DFT results

| Formula | Symmetry | Theory | Volume per atom [A^3/atom] | lab value |
|---|---|---|---|---|
| LaTe2O5Br | I4/mmm | r²SCAN+rVV10 | 15.3 | - |
| ponomarevite (K4Cu4OCl10) | - | r²SCAN+U | 24.9 | volume = 24.91 Å³/atom (diffraction) |
| Fe2 Pd3 Pt2 | C2/m, #12 | r²SCAN | 14.5 | - |
| Pm1 Pr2 Rb3 S6 | C2/m, #12 | r²SCAN+rVV10 | 29.2 | - |
| Ag9 Ga1 Mg2 | P4/mmm, #123 | r²SCAN | 17.3 | - |
| Co1 Hf1 K1 Se3 | P2_1/m, #11 | r²SCAN | 24.8 | - |
| CrUO4 | Pbcn | r²SCAN+U | 12.2 | volume = 12.09 Å³/atom (diffraction) |
| B3 H8 Rb1 | Cmcm, #63 | r²SCAN | 10.4 | - |
| Ag2HgIrF8 | P2/m | r²SCAN | 15.3 | - |
| Lu6 Ni2 Sn1 | Immm, #71 | r²SCAN | 23.3 | volume = 22.88 Å³/atom (diffraction) |
| Dy2 O5 V1 | P2_1/c, #14 | r²SCAN+U | 13.4 | - |
| Li2MgHgI6 | R3 | r²SCAN+rVV10 | 32.9 | - |